{"compound": "Sc4As3Se", "space_group": "P-6m2", "method": "r2SCAN", "bulk modulus [GPa]": 90}
{"compound": "Sr2LaCuNi2Te2O12", "space_group": "P21", "method": "r2SCAN+U", "calculated least direct gap [eV]": 0.71}
{"compound": "Sr4BeSb2Te2", "space_group": "Pccm", "method": "r2SCAN+rVV10", "density [g/cm³]": 4.80, "energy above competing phases [meV/atom]": 19, "cohesive energy [eV/atom]": 3.88}
{"compound": "CaCdO2(100)", "space_group": "Fd-3m", "method": "r2SCAN", "surface energy [J/m2]": 0.76}
{"compound": "KTa3O8", "space_group": "Cmcm", "method": "r2SCAN+rVV10", "volume [Å³/atom]": 14.9}
{"compound": "HfRh3", "space_group": "Pm-3m", "method": "r2SCAN", "formation energy [eV/atom]": -0.78}
{"compound": "Y2PtSi6(001)", "space_group": "Cmce", "method": "r2SCAN", "work function [eV]": 4.88}
{"compound": "Ir19Al18Si24", "space_group": "I4/mmm", "system": "neutral Ir vacancy, Ir-rich conditions", "method": "r2SCAN", "formation energy [eV]": 0.36}
{"compound": "Y3CuSiSe7", "space_group": "P63", "method": "HSE06", "calculated band gap [eV]": 2.43}
{"compound": "FeIn2CrO6", "space_group": "Ibca", "method": "HSE06", "calculated least direct gap [eV]": 3.18, "density [g/cm³]": 6.24, "energy above competing phases [meV/atom]": 53}
{"compound": "Al3BO6(101)", "space_group": "Pnma", "method": "r2SCAN", "surface energy [J/m2]": 1.67}
{"compound": "SmZnAsO", "space_group": "R-3m", "method": "HSE06", "remark": "4f levels left out", "calculated band gap [eV]": 1.56, "lab value": "SmZnAsO (P4/nmm): band gap 1.9 eV (optical)"}
{"compound": "Fe5Ni7", "space_group": "C2/m", "method": "r2SCAN", "net magnetic moment [μB/atom]": 1.64}
{"compound": "NbMoNi6", "space_group": "P-6m2", "method": "r2SCAN", "density [g/cm³]": 9.53, "energy above competing phases [meV/atom]": 39, "cohesive energy [eV/atom]": 5.11, "states at Fermi level [per eV per atom]": 0.67}
{"compound": "yttrium oxytungstate", "space_group": "P42/mnm", "method": "r2SCAN", "formation energy [eV/atom]": -3.23, "lab value": "Y2WO6 (P2/c): formation enthalpy -2929 kJ/mol"}
{"compound": "BaAc2ThGeS3", "space_group": "P4/mmm", "method": "r2SCAN", "net magnetic moment [μB/atom]": 0.00}
{"compound": "SrBi2Se4", "space_group": "Pnma", "system": "neutral Bi vacancy", "method": "r2SCAN+rVV10", "change of the net moment by a vacancy [μB]": 0.00}
{"compound": "Zr2(CN2)N2", "space_group": "P-3m1", "method": "r2SCAN", "volume [Å³/atom]": 12.6}
{"compound": "SmAu2Si2", "space_group": "I4/mmm", "method": "r2SCAN", "density [g/cm³]": 10.66, "energy above competing phases [meV/atom]": -17, "states at Fermi level [per eV per atom]": 0.24}
{"compound": "Ce2Si2S7", "space_group": "P-1", "method": "r2SCAN", "formation energy [eV/atom]": -1.52}
{"compound": "Ni3CoO6(0001)", "space_group": "R3", "system": "slab: large", "method": "r2SCAN", "adsorption energy of F by r2SCAN [eV]": 0.59}
{"compound": "Ta3Os", "space_group": "Pm-3n", "method": "r2SCAN", "shear modulus [GPa]": 118, "Young's modulus [GPa]": 307}
{"compound": "Sc2HfN3", "space_group": "P-3m1", "method": "r2SCAN", "formation energy [eV/atom]": -2.13}
{"compound": "Pb2Y4N3", "space_group": "P-3m1", "method": "r2SCAN", "formation energy [eV/atom]": -1.36}
{"compound": "Rb32AcTi7O31F", "space_group": "P1", "method": "r2SCANh", "density [g/cm³]": 4.02, "energy above competing phases [meV/atom]": 18}
{"compound": "Zr2TlC", "space_group": "P63/mmc", "system": "(10-10) surface", "method": "r2SCAN", "surface energy [J/m2]": 1.70}
{"compound": "Rb4Sr2ZrNbO7N", "space_group": "Pc", "system": "site: Sr1", "method": "PBEsol ΔSCF, scaled to measurement", "estimated energy of Ce³⁺'s lowest 4f-5d absorption [eV]": 2.26}
{"compound": "vanadium aluminum carbide MAX phase", "method": "r2SCAN", "density [g/cm³]": 4.95, "energy above competing phases [meV/atom]": -43, "cohesive energy [eV/atom]": 5.73, "states at Fermi level [per eV per atom]": 0.59, "lab value": "density 4.87 g/cm³ (theoretical density from lattice parameters)"}
{"compound": "Mg2PN3", "space_group": "Cc", "method": "r2SCAN", "bulk modulus [GPa]": 159}
{"compound": "LiCu5Mg3Zn4Al4Se16", "space_group": "P1", "method": "DD-r2SCANH with spin-orbit coupling", "excess of the least direct gap over the band gap by DD-r2SCANH [eV]": 0.00}
{"compound": "Sr6Mg2Sb2Te5(10-17)", "space_group": "R-3m", "method": "r2SCAN+rVV10", "surface energy [J/m2]": 0.52}
{"compound": "MgSi2B12", "space_group": "Cmc21", "method": "the study of doping limits (r2SCAN, against HSE06's band edges)", "p-type doping limit above the valence-band top [eV]": 0.68, "n-type doping limit below the conduction-band bottom [eV]": 1.19, "lower doping limit [eV]": 0.68}